| formula | space group | system | functional | remark | cell volume per atom [Å³ per atom] | expt. |
|---|---|---|---|---|---|---|
| La2AgAuIn2Ga4 | C2 | -1.6% biaxial strain in the (001) plane | r2SCAN | - | 21.8 | - |
| tetragonal ordered PbTi0.5Hf0.5O3 | P4mm | - | PBEsol+U | - | 13.2 | - |
| monoclinic Al1 Rb1 Te2 | C2/c | - | PBEsol | - | 37.3 | - |
| rhombohedral B2 S6 Sn1 Ti1 | R-3 | - | PBEsol | - | 19.5 | - |
| cubic Ag1 Ca1 H6 Rh1 | F-43m | -1.5% uniaxial strain along [001] | vdW-DF2 | - | 10.4 | - |
| triclinic Al1 Ga1 Mg1 S2 Se1 Te1 | P1 | +0.8% biaxial strain in the (001) plane | r2SCAN | - | 25.7 | - |
| rhombohedral Cs1 Ir1 Te2 | R-3m | +0.75% uniaxial strain along [0001] | r2SCAN+D3(BJ)-ATM | - | 30.7 | - |
| rhombohedral Au2 Pd1 Zn2 | R-3m | - | HSE06 | - | 15.6 | - |
| orthorhombic ordered In0.5Ga0.5S | Ima2 | - | OFR2 | - | 23.3 | - |
| tetragonal Ca1 Cu2 S4 Si1 | I-42m | - | PBEsol | - | 19.2 | - |
| half-Heusler ZrIrSb | - | - | LDA | - | 20.2 | - |
| triclinic Ag1 I6 Sr1 | P-1 | - | PBEsol | - | 42.6 | - |
| rhombohedral Lu1 P1 Se1 Zr1 | R3m | - | r2SCAN | - | 20.6 | - |
| trigonal Br6 Ru1 Zr1 | P31m | - | rVV10 | - | 28.9 | - |
| A15 V3Ir | - | -1.5% uniaxial strain along [001] | r2SCAN | - | 13.3 | unstrained V3Ir (Pm-3n): volume 13.70 Å³/atom (diffraction) |
| monoclinic ordered CuAlSe0.5S1.5 | C2 | -1% uniaxial strain along [010] | PBEsol | - | 18.7 | - |
| monoclinic Bi1 Lu2 O8 Sb1 | C2 | - | r2SCAN | - | 12.3 | - |
| monoclinic Ge4 Lu1 Zr1 | Pm | - | PBEsol | doubtful: it relaxed to a cell whose proportions differ from the given one's by over 8% | 18.4 | - |
| cubic Li1 Pd1 Si1 Y1 | F-43m | - | SevenNet-0 (machine-learned potential) | - | 17.0 | - |
| chalcopyrite ZnGeP2 | - | -0.5% biaxial strain in the (110) plane | HSEsol+SOC | - | 19.5 | unstrained ZnGeP2 (I-42d): volume 20.05 Å³/atom (diffraction) |
| orthorhombic C1 Ge3 Si1 Sn3 | Amm2 | - | PBEsol | - | 23.5 | - |
| TaIrCoAl | R3m | - | HISS | - | 14.3 | - |
| TaMoPd2 | Cmmm | - | r2SCAN | - | 15.5 | - |
| tetragonal ordered ZnS0.5Se0.5 | P-4m2 | at 4.5 GPa | HSE06 | - | 20.3 | - |